Simulation summary

Formula	Space group	Case	Method	Remark	Result	expt.
AgAu3Se2	R-3m	-	DFT (r2SCAN)	-	E_form 0.07 eV/atom	-
Cd2SSe	P3m1, no. 156	-	DFT (PBEsol)	-	electron effective mass 0.08 mₑ	-
Al2SiO5	Pnnm	-2.25% biaxial strain in the (001) plane	mBJ	-	reciprocal of the direction-averaged inverse hole effective mass 3.863 mₑ	-
Al3In2As3Sb2	Cm, no. 8	-	HSE06@PBE	-	computed smallest direct gap 1.292 eV	-
ZrW2N3	P-3m1, no. 164	-	DFT (PBEsol)	-	electronic density of states near the Fermi level (within about 0.2 eV) 0.428 states/eV per atom	-
Cd2SeTe	R3m, no. 160	-	DFT (PBEsol)	-	volume per atom 31.2 Å³ per atom	-
CoPtCu6	P-6m2, no. 187	under biaxial strain of +0.75% in the (0001) plane	DFT (PBE)	-	unit cell dimension a 5.252 angstrom; unit-cell parameter c 4.213 angstrom; calculated density 10.48 g/cm^3; average nearest-neighbor distance 2.583 angstrom; minimum distance from Pt to its nearest neighbors 2.616 angstrom; maximum first-shell bond length around platinum 2.626 angstrom	-
InBNAs	R3m, no. 160	at 2 gigapascals	DFT (r2SCAN)	-	unit cell dimension a 3.133 angstrom; unit-cell parameter c 41.87 angstrom; calculated density 6.006 g/cm^3; average nearest-neighbor distance 1.996 angstrom; average In-site bond length (first coordination sphere) 2.106 angstrom	-
VTiSi2	Pmmm, no. 47	-	PET-MAD-S 1.6 (machine-learned potential)	-	E_form -0.41 eV/atom	-
Ti4ZnSnN2	P-6m2, no. 187	under biaxial strain of +0.5% in the (0001) plane	optB86b-vdW	-	volume per atom 13.7 Å³ per atom	-
geikielite (magnesium titanium trioxide)	R-3, no. 148	-	LAK	doubtful	reciprocal of the direction-averaged inverse hole effective mass 2.388 mₑ	-
LaLuSi2O7	C2, no. 5	+4.5% shear, axes [100] and [010]	DFT (PBEsol)	doubtful	reciprocal of the direction-averaged inverse hole effective mass 1.959 mₑ	-
hexagonal cadmium(II) selenide	-	-	Stillinger-Weber (force field)	-	volume per atom 27.7 Å³ per atom	volume 28.05 Å³/atom (diffraction)
NiAs-type CrTe	P63/mmc	-	vdW-DF-C09	-	net magnetic moment μ 1.89 μB/atom	saturation moment per atom 1.23 μB (B8_1 (NiAs type), given as 2S)
LaIr3GeSi	P6/mmm, no. 191	-	DFT (r2SCAN)	-	electronic density of states near the Fermi level (within about 0.4 eV) 0.275 states/eV per atom	-
diamond cubic elemental silicon	Fd-3m, no. 227	-	DFT (r2SCAN)	-	Voigt–Reuss–Hill shear modulus 68.70 GPa; VRH Young's modulus 167.0 GPa; elastic stiffness constant C11 168.6 GPa; elastic stiffness constant C12 62.65 GPa; elastic stiffness constant C44 81.74 GPa	shear modulus 66.2 GPa, Young's modulus 162 GPa, C11 165.7 GPa (diamond cubic, single crystal, 300 K, picosecond acoustics phonon imaging), C12 63.93 GPa (diamond, 293 K), C44 79.6 GPa (cubic, single crystal, 298 K)